According to DFT-PBEsol, shcherbinaite (vanadia) (remark: doubtful: two programs disagree under PBEsol) has a computed band gap of 1.82 eV. In experiments on V2O5 (Pmmn), the band gap is 2.34 eV.
According to GW (G0W0@HSE06), chalcopyrite zinc germanium arsenide has a computed smallest direct gap of 1.290 eV. In the lab, ZnGeAs2 (I-42d) shows a band gap of 1.15 eV.
At the DFT-r2SCAN level, rhombohedral lanthanum scandate (LaScO3) in R3c shows a computed band gap of 4.69 eV. In the lab, LaScO3 (Pnma) shows a band gap of 6.0 eV (onset of optical conductivity).
According to DFT-PBEsol, rhombohedral SrCaAuGa in R3m has a resistivity at 300 K of 34.3 μΩ cm.
According to DFT-r2SCAN, monoclinic Rb3BAs2 in C2/c (at 4.5 GPa) (remark: without LO-TO splitting) has a top optical phonon of 1053 cm⁻¹.
At the HISS level, trigonal SrCuO6I in P312 shows a mean electron mass of 2.58 electron masses.
According to DFT-r2SCAN, tetragonal HfPtPdCu in I-4m2 (+0.8% (001) biaxial strain) has a volume of 15.5 Å³ per atom.
At the SevenNet-l3i5 (machine-learned potential) level, tetragonal CdCo2P2 in I4/mmm shows a bulk modulus of 147 GPa.